First-principles data

We ran DFT (r2SCAN) on AcLa<sub>2</sub>Na<sub>3</sub>Te<sub>6</sub> [C2/m] and found that its mean atomic volume is 35.7 Å^3/atom.
We ran PBEsol0 on PbHf<sub>2</sub>Ba<sub>3</sub>O<sub>9</sub> [P-3m1] and found that its mean atomic volume is 14.5 Å^3/atom.
We ran rVV10 on HfZrPtS6 [P3m1] and found that its mean atomic volume is 21.7 Å^3/atom.
When ZnBeSe<sub>2</sub> [P-4m2] is calculated with r²SCAN+D4, the mean atomic volume is 19.7 Å^3/atom.
We ran PET-OMat-S (machine-learned potential) on α-WP<sub>2</sub> and found that its mean atomic volume is 14.9 Å^3/atom. In the lab, WP2 (C2/m) shows a volume of 14.60 Å³/atom (diffraction).
When YZrO2 [P4/mmm] is calculated with vdW-DF-cx, the mean atomic volume is 12.7 Å^3/atom.
We ran SevenNet-l3i5 (machine-learned potential) on SnLa<sub>2</sub>Ge [Pm] and found that its mean atomic volume is 29.7 Å^3/atom.
When CuRu<sub>2</sub>Sc<sub>3</sub> [P4/mmm] is calculated with PET-MAD-S 1.6 (machine-learned potential), the mean atomic volume is 16.6 Å^3/atom.
When LaRhIn5 [P4/mmm] is calculated with hybrid DFT (HSE06), the mean atomic volume is 24.1 Å^3/atom.
When Be2Zn3S4Se [I-4m2] is calculated with hybrid DFT (HSE06), the mean atomic volume is 18.2 Å^3/atom.
We ran r²SCAN+rVV10 on HfIrRhNi [Pmmm] and found that its mean atomic volume is 14.3 Å^3/atom.
When Zr<sub>2</sub>Hf<sub>4</sub>Mg<sub>3</sub> [P-1] is calculated with PET-OMAD-S (machine-learned potential), the mean atomic volume is 22.2 Å^3/atom.
When TiSe [P-6m2] is calculated with hybrid DFT (HSE06), the mean atomic volume is 16.7 Å^3/atom. As measured, TiSe (P63/mmc) has a volume of 17.06 Å³/atom (diffraction).
When In<sub>2</sub>HgSrGe [I4mm] (under biaxial strain of -0.8% in the (110) plane) is calculated with DFT (r2SCAN), the mean atomic volume is 26.4 Å^3/atom.
When Ga<sub>4</sub>Ti<sub>2</sub>Sc [I4/mmm] is calculated with DFT (r2SCAN), the mean atomic volume is 16.7 Å^3/atom.
When CNH6F [R3m] (+1% biaxial strain in the (0001) plane) is calculated with rVV10, the mean atomic volume is 8.4 Å^3/atom.
We ran SevenNet-l3i5 (machine-learned potential) on InLi<sub>2</sub>I<sub>3</sub> [P-4m2] (at a pressure of 4 GPa) and found that its mean atomic volume is 29.3 Å^3/atom.
When AlSiCN [P3m1] (-0.8% uniaxial strain along [11-20]) is calculated with PET-OMAD-S (machine-learned potential), the mean atomic volume is 10.4 Å^3/atom.
When SnCu<sub>2</sub>Te<sub>3</sub> [Imm2] is calculated with DFT-PBEsol, the mean atomic volume is 28.0 Å^3/atom.
When AlCuAgSc [F-43m] is calculated with HSEsol, the mean atomic volume is 16.0 Å^3/atom.
When B5N2P2Sb [R3m] is calculated with optB88-vdW, the mean atomic volume is 10.9 Å^3/atom.
When YCsSTe [R3m] is calculated with TM, the mean atomic volume is 33.1 Å^3/atom.
We ran PET-OMat-S (machine-learned potential) on SnCaK<sub>2</sub>S<sub>4</sub> [P2/m] and found that its mean atomic volume is 25.8 Å^3/atom.
When CrFeCoPb [F-43m] is calculated with PET-OMat-S (machine-learned potential), the mean atomic volume is 14.3 Å^3/atom.